Calculated properties

Crystal, Space group, System, Functional, Result
Li2BeH4, "Fd-3m, cubic", -, r2SCAN+rVV10, net magnetic moment 0.0 μB/atom
Li2TiMoO6, "R3, rhombohedral", -, r2SCAN+rVV10, net magnetic moment 0.0 μB/atom
Zr3Si5/Si interface with 1/3 ML Zn in plane 1 and a doping concentration of 3 × 10²⁰ cm⁻³, -, -, PBEsol, work of separation 2.81 J/m²; Fermi level's depth in the slab's own bands 0.00 eV
TiRhAs(210) surface, "Pnma, orthorhombic", -, r2SCAN, surface energy 1.4 J/m2
Be2ThSe4, C222, (021) surface, "HSE06, with the vacuum from r2SCAN+rVV10", ionisation energy by HSE06 6.14 eV; electron affinity by HSE06 4.64 eV
Al3As2P, "Cmc2_1, orthorhombic", -, r2SCAN, formation energy -0.7 eV/atom
Rh7B3(0001) surface, "P6_3mc, hexagonal", -, r2SCAN, surface energy 2.1 J/m2
Ir Σ5(310) GB with Ta, -, -, PBE, segregation energy -0.630 eV per solute; embrittling potency -0.572 eV per solute; segregation energy of the least bound solute -0.630 eV; boundary expansion 1.02 Å
NaBaMgCu, "P4/nmm, tetragonal", -, PBEsol, density 3.42 g/cm³; states at Fermi level 0.49 per eV per atom
Mg3BeAl8O16, "P6_3mc, hexagonal", -, "a hybrid's calculation of manganese's light (HSE06 ΔSCF on r2SCAN+U's structure, scaled to measurement)", energy of Mn²⁺'s emission 2.39 eV
NbRh4(101) surface, "I4/m, tetragonal", -, PBE, surface energy 2.4 J/m2
−1%-strained InSb with one Tl atom knocked off its site, -, -, PBEsol Born-Oppenheimer dynamics with relativistic knock-on kinematics, least electron energy that displaces 380 keV